| compound | space group | system | functional | calculated widest gap near the Fermi level [eV] | calculated gap between filled and empty levels [eV] | experiment |
|---|---|---|---|---|---|---|
| GaAl₃O₆ | R3 | gallium-site mercury, 1 out of 4 | PW91 | 3.243 | 0.000 | GaAl3O6 (alloy, R-3c): band gap = 7.88 eV (film, XPS energy-loss onset) |